We ran DFT (PBEsol) on trigonal copper aluminum ditelluride [P3m1] (pressure: 6 GPa) and found that its change in volume is -8.513 %.
When orthorhombic SnHfO4 [Cmmm] is calculated with MACE-MPA-0+D3(BJ) (machine-learned potential), the energy relative to the P-4m2 structure is -72.26 meV/atom.
We ran DFT (PBE) on rhombohedral SnAl2SrO6 [R32] and found that its density is 5.493 g/cm³, its mean distance to the nearest neighbour is 1.983 Å, its lattice constant a is 5.317 Å, its lattice constant c is 13.20 Å and its mean distance from the Al site to its 3 nearest neighbours is 1.855 Å.
When WMoN2 [P-3m1] (-1.5% uniaxial strain along [1-100]) is calculated with DFT (PBEsol), the lattice constant a is 2.803 Å, the lattice constant c is 5.714 Å, the density is 13.02 g/cm³, the mean distance to the nearest neighbour is 2.161 Å, the shortest distance from N to its first shell of neighbours is 2.160 Å and the longest distance from N to its first shell of neighbours is 2.170 Å.
In the lab, SnSSe (alloy, P-3m1) shows a band gap of 1.59 eV (nanostructure, diffuse reflectance). When trigonal SnSSe [P3m1] is calculated with DFT (PBE), the calculated band gap is 0.5 eV.
We ran DFT-LDA on an atomically thin sheet of Ge2SeS and found that its electron affinity is 3.5 eV.
We ran DFT-LDA on rhombohedral TlLiF4 [R-3m] and found that its calculated smallest direct gap is 2.691 eV.
When tetragonal NbTa [P4/nmm] is calculated with MACE-MPA-0 (machine-learned potential), the formation energy is 0.0 eV/atom.
When monoclinic GeSi5N8 [Pm] ((001) biaxial strain, ε = +1%) is calculated with GFN1-xTB (tight binding), the volume is 12 Å³/atom.
As measured, WO3 (P21/c) has a band gap of 2.7 eV. When ReO3-type tungsten trioxide is calculated with HSE06@PBE, the calculated band gap is 2.2 eV.
We ran BKS (force field) on alpha-quartz SiO2 [P3121] (+3% biaxial strain in the (11-20) plane) and found that its energy relative to the unstrained cell is 7.646 meV/atom and its mean in-plane stress, positive in tension is 3.056 GPa.
We ran MACE-MPA-0 (machine-learned potential) on Li16Ta2N8O [R-3] and found that its volume is 10 Å³/atom.
We ran PW91 on B5P2As2Sb [I-4m2] (remark: doubtful: it includes the strain energy of another functional's geometry) and found that its formation energy is 0.0 eV/atom.
We ran DFT (r2SCAN) on scheelite-type thorium germanate ((001) biaxial strain, ε = -0.75%) and found that its energy relative to the unstrained cell is 1.430 meV/atom and its mean in-plane stress, positive in tension is -2.402 GPa.
We ran DFT (PBE) on monoclinic SnGe2Si3N8 [C2] and found that its volume is 11 Å³/atom.
When Ba3Al2TiO8 [Cm] (-1% biaxial strain in the (001) plane) is calculated with DFT (PBEsol), the longest distance from O to its first shell of neighbours is 2.085 Å and the strain normal to the (001) plane is 1.140 %.